DFT results

| Crystal | Symmetry | Case | Functional | Remark | Result | experiment |
|---|---|---|---|---|---|---|
| tetragonal Co2FePt3 | P4/mmm | - | EAM (force field) | - | elastic modulus C44 94.51 GPa | - |
| AlRu | - | (110) slab, about 8 Å thick, with Ti for the outermost Al | PW91 | - | electronic DOS in a window of about ±0.2 eV centered on the Fermi energy 0.801 states/eV per atom | - |
| tetragonal O6Pb2TiZr | I4mm | point defect Ga_Pb, 1 in 6 | GGA-PBE | doubtful | theoretical width of the largest electronic gap close to E_F 0.401 eV | - |
| MnCr2O4 | I41md | P substituting for O (site 1 of 2), 1 in 16 | r²SCAN+rVV10 | - | total spin magnetic moment of the cell 1 μ_B; maximum local spin moment 4.379 μ_B | - |
| FeTi | - | (110) slab, about 8 Å thick | rev-vdW-DF2 | - | electronic DOS in a window of about ±0.2 eV centered on the Fermi energy 0.907 states/eV per atom | - |
| delta-GaSe | P63mc | - | rev-vdW-DF2 | - | formation energy -0.6 eV per atom | GaSe (phase not stated): formation enthalpy -38 kcal/mol (298 K) |
| 4H-SnS2 | P63mc | sheet, 3 layers | LDA | - | theoretical E_g^dir 1.489 eV | bulk SnS2 (P-3m1): smallest direct gap 2.88 eV (optical measurement) |
| gamma-AlLiO2 | - | (001)-oriented surface, 11.0 Å film | PBE0@PBE | - | IP 8.0 eV | - |